First-principles data

With DFT-LDA, we obtain for Au3AsS3 (R3c) (remark: doubtful) a mean electron mass of 0.25 electron masses. Calculations on Ge7Si (P3m1) with DFT (PBEsol) (remark: doubtful: the gap is so narrow that the bands may be crossed or inverted) yield a calculated band gap of 0.1 eV. With DFT-LDA, we obtain for Br2MoP2W (P-6m2) (at 4 GPa) a density of states within about 0.2 eV of the Fermi level of 0.808 states/eV per atom. With DFT-LDA, we obtain for Na2NbO6Ta (P4/mmm) a density of 5.754 g/cm³, a mean distance to the nearest neighbour of 2.117 Å, a lattice constant a of 3.915 Å, a lattice constant c of 7.830 Å and a mean distance from the Na site to its 12 nearest neighbours of 2.768 Å. With DFT-LDA, we obtain for ordered Sn0.4Si0.6 (Imm2) (-1% biaxial strain in the (100) plane) a density of states within about 0.2 eV of the Fermi level of 0.041 states/eV per atom, an energy relative to the unstrained cell of 2.187 meV/atom and a mean in-plane stress, positive in tension of -1.479 GPa. Calculations on Al3GaO6 (Cm) (-1.5% biaxial strain in the (010) plane) with PBE+D3(BJ) (remark: doubtful) yield a hole mass (harmonic mean over directions) of 3.894 m_e. Calculations on As2BiO10Sb (P-1) with WC (remark: without LO-TO splitting) yield a top optical phonon of 769 cm⁻¹. With r2SCAN+rVV10, we obtain for ordered WGe0.5Si1.5 (Cm) (+2% uniaxial strain along [001], other dimensions held) a density of states within about 0.2 eV of the Fermi level of 0.090 states/eV per atom. With r2SCAN meta-GGA, we obtain for Ni3Sn2Bi2 (C2/m) a volume of 19 Å³ per atom. Calculations on an isolated sheet of PbSe2Zn (+4.5% biaxial strain in its plane) with DFT (PBE) (remark: without LO-TO splitting) yield a top optical phonon of 197 cm⁻¹. With GFN1-xTB (tight binding), we obtain for NbSe8W3 (Pmm2) a volume of 18 Å³ per atom. Calculations on PdNiGeSi (Pm) with DFT (PBE) yield a density of states within about 0.2 eV of the Fermi level of 0.298 states/eV per atom. Calculations on Al2AsSb (P3m1) (+1% uniaxial strain along [1-100]) with PBEsol0 yield a calculated band gap of 1.7 eV. With DFT (PBE), we obtain for InLiO (P4/mmm) a calculated band gap of 0.0 eV. With DFT-LDA, we obtain for BaMgFeH6 (F-43m) a calculated smallest direct gap of 1.351 eV. Calculations on lanthanum silver oxysulfide (LaAgOS) (P3m1) (+1.6% biaxial strain in the (0001) plane) with DFT (PBE) yield a strain normal to the (0001) plane of -0.517 %. With PET-OMAD-S (machine-learned potential), we obtain for C2MoZr (R-3m) an energy of formation of -0.5 eV per atom. Calculations on AuGaTe2 (P4/mmm) (P4/mmm order with 50% unlike pairs) with DFT (PBEsol) (remark: doubtful: it includes the strain energy of another functional's geometry) yield an energy of formation of -0.2 eV per atom. Calculations on AlAs3Ga3Sb (P3m1) with PET-OMat-S (machine-learned potential) (remark: without LO-TO splitting) yield a top optical phonon of 346 cm⁻¹. Calculations on IMgPZn (P3m1) with r2SCAN meta-GGA yield a volume of 29 Å³ per atom. With DFT (PBEsol), we obtain for GaNiPt6 (P4/mmm) an energy of formation of -0.2 eV per atom. Calculations on YPbPS (P4/mmm) with r2SCAN+rVV10 yield a volume of 24 Å³ per atom. With DFT (PBEsol), we obtain for cubic SrSnO3 (Pm-3m) a calculated band gap of 1.3 eV. As measured, SrSnO3 (Pnma) has a band gap of 3.93 eV. Calculations on Mo2Ni9Ti (R3m) (+0.5% uniaxial strain along [0001]) with DFT (PBEsol) yield a volume of 11 Å³ per atom. With HSE06@PBE, we obtain for BaCaF2Cl2 (R-3m) (at 4 GPa) a calculated smallest direct gap of 5.289 eV. With DFT (PBE), we obtain for 4H-silicon carbide (started as P63mc) (remark: doubtful: it includes the strain energy of another functional's geometry) an energy of formation of -0.3 eV per atom. Experiment gives it a formation enthalpy of -66.6 kJ/mol (4H). Calculations on Sr2NiWO6 (I4/m) with DFT (PBE) yield a largest spin moment on one atom of 1.591 μB. As measured, Sr2NiWO6 (I4/m) has an ordered moment of 1.9 μB (tetragonal B-site ordered double perovskite, for Ni, 1.5 K, neutron powder diffraction). With PET-MAD-S 1.6+D3(BJ) (machine-learned potential), we obtain for SSeW (Pm) (-1.2% biaxial strain in the (001) plane) a volume of 19 Å³ per atom. With GW (G0W0@PBE), we obtain for wurtzite aluminum nitride (P63mc) (+1% biaxial strain in the (10-10) plane) a calculated smallest direct gap of 5.513 eV. In experiments on unstrained AlN (wurtzite, P63mc), the band gap is 6.2 eV (298 K). Calculations on S4TaW (P-3m1) with r2SCAN meta-GGA (remark: doubtful) yield a density of states within about 0.4 eV of the Fermi level of 0.308 states/eV per atom. With r2SCAN meta-GGA, we obtain for B2LuRu3 (P6/mmm) (+3% biaxial strain in the (0001) plane, other dimensions held) a density of states within about 0.2 eV of the Fermi level of 0.662 states/eV per atom, an energy relative to the unstrained cell of 37.48 meV/atom and a mean in-plane stress, positive in tension of 14.80 GPa. With DFT (PBE), we obtain for an isolated sheet of Bi2SbScSe2Te4 (+6% biaxial strain in its plane) (remark: doubtful) an ionization potential of 5.8 eV.